Simulation summary

DFT (PBEsol) gives RaSnF6 in R-3 (at 6 GPa) an average volume per atom of 14 Å^3/atom.
PET-OMat-S (machine-learned potential) gives Mg2Zn3CdS2Se4 in P1 (under biaxial strain of -3% in the (100) plane) an average volume per atom of 23 Å^3/atom.
hybrid DFT (HSE06) predicts that HfCu2In in Fm-3m has an average volume per atom of 16 Å^3/atom.
DFT (r2SCAN) predicts that Zr3NbPd2 in P4/mmm has an average volume per atom of 19 Å^3/atom.
MS1 gives cesium zirconium chloride in P-3m1 (uniaxial strain ε = +0.5% along [1-100]) an average volume per atom of 33 Å^3/atom. Experiment gives unstrained Cs2ZrCl6 (Fm-3m) a volume of 31.31 Å³/atom (diffraction).
DFT (LDA) gives body-centered cubic potassium an average volume per atom of 58 Å^3/atom. Experimentally, it has a volume of 75.62 Å³/atom (diffraction).
PET-OMAD-S (machine-learned potential) predicts that Sn2GeSi7 in R3m has an average volume per atom of 23 Å^3/atom.
DFT (LDA) predicts that gallium monochloride in C2/m has an average volume per atom of 24 Å^3/atom.
DFT (r2SCAN) gives ordered Sn0.25Si0.75O2 in C2/m an average volume per atom of 9 Å^3/atom.
PET-OMAD-S+D3(BJ) (machine-learned potential) predicts that tin disulfide in Pna21 (remark: doubtful: it relaxed to a cell whose proportions differ from the given one's by over 8%) has an average volume per atom of 25 Å^3/atom.
HSE03 predicts that Cu2InN in R-3m has an average volume per atom of 14 Å^3/atom.
DFT (PBEsol) predicts that In3Al2SbSe6 in C2/m has an average volume per atom of 24 Å^3/atom.
PET-OMAD-S (machine-learned potential) gives NiS in Fm-3m an average volume per atom of 13 Å^3/atom. Experimentally, NiS (R3m) has a volume of 14.02 Å³/atom (diffraction).
hybrid DFT (HSE06) gives stannite Cu2HgSnS4 (under biaxial strain of +0.75% in the (001) plane) an average volume per atom of 22 Å^3/atom.
PET-OMat-S+D3(BJ) (machine-learned potential) gives MgV2Cl6 in C2/m (remark: not the ground state) an average volume per atom of 21 Å^3/atom.
DFT (PBEsol) predicts that Sc2Zr2FeRuCo2 in I4mm has an average volume per atom of 15 Å^3/atom.